First-principles data

At the HSE level, Bi2OF4 [P-1, #2] shows a computed least direct gap of 5.68 eV.

According to r²SCAN+rVV10, InSiPS [Cmc21, #36] has a density of 3.76 g/cm³, an energy above competing phases of 96 meV/atom and a cohesive energy of 3.88 eV/atom.

According to r²SCAN, KPo4Te3 [Pm-3m] has a contrast of the reflectance between polarisations at 633 nm of 0 points.

According to r²SCAN+rVV10, the (110) face of Ti2PbSrO6 [I4mm, #107] has a surface energy of 1.24 J/m2.

At the r²SCAN level, Ta2Al2MgO9 [Cc, #9] shows an energy of formation of -3.14 eV/atom.

At the perturbation theory (r²SCAN) level, Ga2ZnGeO6 [R3, #146] (temperature: 300, bands: hse06, carriers: electrons, doping: 19) shows an electronic permittivity, as AMSET was given it of 4.1.

At the r²SCAN+rVV10 level, ordered CdAs0.25P0.75 [P21, #4] shows a bulk modulus of 69 GPa.

At the r²SCAN level, PtPd2K3Cs3C6 [C2, #5] shows a volume of 26.6 Å³/atom.

According to r²SCAN+rVV10, under hydrostatic pressure, Sr2PaP3 [C2/m] has a bulk modulus under hydrostatic pressure of 68 GPa.

According to r²SCAN, at 300 K with vibrations, MgBeSiO4 [R3] has a volume at 300 K with vibrations by r2SCAN of 10.55 Å³ per atom.

At the r²SCAN+U+rVV10 level, CrVO4H2 [C2/m, #12] shows an energy of formation of -1.96 eV/atom.

At the r²SCAN level, ZnCrTe2 [I-42d] shows a volume of 29.5 Å³/atom.

According to r²SCAN, InMg2B2 [P-6m2, #187] has a volume of 14.4 Å³/atom.

According to BSE on r²SCAN, CsW2NO2F14 [P-1, #2] has a linear dichroism of the O K edge of 11.41 Mb and a depth of the O K edge's first peak under the conduction band by the Bethe-Salpeter equation of 8.0 eV.

At the GGA-PBEsol level, Sn2ZrO6 [Cmmm, #65] shows a bulk modulus of 197 GPa.

According to GGA-PBEsol, VSi2 [Fddd] has a bulk modulus of 186 GPa. When VSi2 (P6222) is measured, the bulk modulus is 167.2 GPa (single crystal, Hill average of measured single-crystal elastic constants).